Calculated properties

[PET-OMat-S (machine-learned potential)] Ti5C2N3 [R-3m]: elastic stiffness constant C44 = 179.0 GPa, Voigt-Reuss-Hill Poisson ratio ν_VRH = 0.218; vs lab value: Ti5C2N3 (alloy, Fm-3m): Poisson's ratio 0.212 (298 K, sound velocity)
[PET-MAD-S 1.6 (machine-learned potential)] LaCuAl3 [I4mm], (100) surface, 6.4 Å film: surface energy σ = 1.31 J m-2
[PBEsol] (1 1 0)-oriented Cd2SSe surface [P4/mmm, no. 123], 11.1 Å film: E_vac − E_CBM = 5.22 eV
[HSE06@PBE] BiSbTe3 [R3m, no. 160], sheet, 1 layer: calculated band gap = 1.23 eV
[revPBE+D3(BJ)] wurtzite CdTe [P63mc], Br substituting for Te, 1 in 18 (remark: doubtful: it includes the strain energy of another functional's geometry): energy of substitution = 0.23 eV
[GLLB-SC] CaFCl [P3m1], sheet, 1 layer: effective mass of electrons = 0.84 m0
[PBE] AsGa3Sb2 [I-4m2, no. 119], neutral Li interstitial, 30-atom cell, from the pure elements (remark: doubtful: it includes the strain energy of another functional's geometry): defect formation enthalpy ΔH_f = -0.31 eV
[PBEsol] Ag2AlGaTe4 [I-4, no. 82], neutral Al self-interstitial, 32-atom cell, from the pure elements: defect formation enthalpy ΔH_f = 1.58 eV
[LDA] BrClInTl [P4mm, no. 99]: V/N = 26.9 Å³/atom
[LDA] (0 1 0)-oriented O4SiTi surface [Cmmm, no. 65], 12.7 Å film: ionization potential = 8.12 eV
[PET-MAD-S 1.6+D3(BJ) (machine-learned potential)] Cd2HgSeTe2 [Imm2, no. 44]: wavenumber of the lowest-lying optical phonon at the Brillouin zone centre (negative if imaginary) = 15.53 cm^-1
[PET-OMAD-S (machine-learned potential)] AlInN8Sc6 [Pmm2, no. 25]: frequency of the highest optical mode at Γ in the computed cell = 685.0 cm^-1, ΔH_mix relative to Sc3InN4 (Pmmm) and Sc3AlN4 (Pmmm) = -1.197 meV atom⁻¹
[AM05] S3Te [Im-3m, no. 229], P substitutional on Te, 1 in 8: average DOS within approximately ±0.4 eV of the Fermi level = 0.552 states/eV per atom
[PBEsol] (0 1 0)-oriented AsNb2P surface [Pc, no. 7], 14.3 Å film: ionization potential = 4.09 eV
[HSE06] (0 1 0)-oriented AlAs5In4 surface [Cm, no. 8], 8.6 Å film: calculated band gap = 1.61 eV
[PBE+rVV10L] (0 1 0)-oriented PdSi2Ti surface [Pmn21, no. 31], 5.7 Å film (remark: doubtful: it includes the strain energy of another functional's geometry): surface energy σ = 1.02 J m-2
[PBEsol] (1 1 1)-oriented Mo surface, 4.5 Å film (remark: doubtful): average DOS within approximately ±0.2 eV of the Fermi level = 0.650 states/eV per atom
[PBE0@PBE] Mg3S3TeZn [Amm2, no. 38]: calculated band gap = 3.17 eV
[PBE] (1 0 0)-oriented NbP2Ti surface [Imm2, no. 44], 8.3 Å film: average DOS within approximately ±0.2 eV of the Fermi level = 0.924 states/eV per atom
[PBE] (1 0 0)-oriented AlInO3 surface [C2/m, no. 12], 12.8 Å film: E_vac − E_CBM = 4.22 eV
[LDA] Al2SbAs [P-4m2], Ge substituting for As, 1 in 8: energy of substitution = 1.46 eV
[PBEsol] (1 0 0)-oriented In3ScTe4 surface [I-42m, no. 121], 12.4 Å film (remark: doubtful: it includes the strain energy of another functional's geometry): surface energy σ = 0.18 J m-2
[HSE06@PBE] GaSe, sheet: calculated band gap = 2.96 eV
[LDA] Al4Bi3Ni8Sb [Cm, no. 8]: average distance d_avg from Bi to the 15 nearest atoms = 3.024 Å, average distance d_avg from Sb to the 15 nearest atoms = 3.004 Å
[MS2] wurtzite-derived N2SiZn (remark: doubtful: it includes the strain energy of another functional's geometry): formation energy = -0.75 eV/atom
[PBEsol] IrMoO5 [Amm2], under +1.2% of biaxial strain in the (001) plane (on the ordered crystal's own axes): a-axis lattice constant = 3.792 Å, unit cell dimension b = 3.950 Å, unit-cell edge length c = 12.29 Å
[rVV10] AsGaP2Se6 [R3, no. 146], sheet, 2 layers: calculated band gap = 0.68 eV
[PBE] N6Sc5Y [C2/m, no. 12], neutral Li interstitial, 24-atom cell: maximum host-atom displacement = 0.228 Å
[PBE] (1 0 0)-oriented FeB-type SiTi surface, 13.1 Å film: WF = 2.95 eV
[PBEsol] Ga2InN6Sc3 [P3m1, no. 156] (remark: doubtful): ε_s = 13.0
[PBEsol] Au5Sn [R32], neutral Sn vacancy, 24-atom cell: average nearest-neighbor outward relaxation at the defect site = -0.078 Å, maximum host-atom displacement = 0.089 Å
[LDA] SrCaH4, (010) film, about 14 Å thick (on the ordered crystal's own axes), with Cl for the outermost H: ionization potential = 5.61 eV